| Compound | Symmetry | Case | Functional | Remark | Result | expt. |
|---|---|---|---|---|---|---|
| α-LiAlO2 | R-3m | +2.4% biaxial strain in the (0001) plane, other dimensions held | rigid-ion Morse (force field) | - | energy relative to the unstrained cell 15.31 meV/atom; mean in-plane stress, positive in tension 12.17 GPa | - |
| ordered PbZr0.5Hf0.5O3 | Pmm2 | - | LDA | - | volume 14 Å³ per atom | - |
| Zn4S2SeTe | P3m1 | - | Stillinger-Weber (force field) | without LO-TO splitting | top optical phonon 429 cm⁻¹ | - |
| antimony tritelluride (Sb2Te3) | - | sheet, biaxially strained in plane by -1% | r²SCAN | - | lowest optical phonon at the zone centre (negative if imaginary) 45.44 cm⁻¹ | - |
| RuNi3Ge4 | Pm | +3.6% uniaxial strain parallel to [001] | PW91 | - | density of states within about 0.2 eV of the Fermi level 0.290 states/eV per atom | - |
| Pb3Si3CGe5 | P3m1 | - | PBEsol | - | density of states within about 0.4 eV of the Fermi level 0.190 states/eV per atom | - |
| ordered Zr0.5Ti0.5Si | Pmmm | - | PBEsol | - | lowest optical phonon at the zone centre (negative if imaginary) 61.12 cm⁻¹ | - |
| rocksalt indium monotelluride | - | at p = 2 GPa | PBE | - | volume 30 Å³ per atom | InTe (Fm-3m) at ambient pressure: volume = 29.22 Å³/atom (diffraction) |
| LaBiFe2O6 | R3 | under biaxial strain of +0.8% in the (0001) plane | HSE06 | - | largest spin moment on one atom 4.052 μB | - |
| TaSiCSn | Pmm2 | biaxially strained by -2.4% in the (001) plane, cell otherwise fixed | PBE | - | density of states within about 0.2 eV of the Fermi level 0.467 states/eV per atom; mean Fermi velocity 4.362 10⁵ m/s; mean in-plane stress, positive in tension -7.013 GPa | - |
| ordered LuTa0.5Nb0.5O4 | P2 | under biaxial strain of -1.2% in the (010) plane | PBE | - | volume 12 Å³ per atom | - |
| SrSnSi2 | P4/mmm | at p = 0.5 GPa | PBE | doubtful | density of states within about 0.2 eV of the Fermi level 0.531 states/eV per atom; mean Fermi velocity 5.439 10⁵ m/s | - |